LaAu2Ge2 (I4/mmm): theory against experiment

Lattice constant a: calculated: revTPSS 4.407 Å; r²SCAN 4.467 Å; r2SCAN0 4.462 Å; HSEsol 4.43 Å; PBE0 4.472 Å; vdW-DF3-opt2 4.472 Å; DFT-LDA 4.388 Å; HSE06+D3 4.38 Å; r2SCAN+D4 4.452 Å; GGA-PBEsol 4.412 Å; HSE 4.483 Å; LAK 4.538 Å; RPBE 4.538 Å; GGA-PBE 4.499 Å | experiment: 4.422 Å (ThCr2Si2-type tetragonal, 300 K, powder XRD)
Lattice constant c: calculated: MS2 10.41 Å; HSE06+D3 10.35 Å; vdW-DF2 10.58 Å; DFT-LDA 10.33 Å; r2SCAN+D3 10.45 Å; HSE 10.41 Å; GGA-PBEsol 10.44 Å; r²SCAN 10.49 Å; AM05 10.44 Å; PBE+D3 10.5 Å; r2SCAN0 10.39 Å; BLYP 10.57 Å; PBE0 10.45 Å; GGA-PBE 10.59 Å | experiment: 10.45 Å (ThCr2Si2-type tetragonal, 300 K, powder XRD)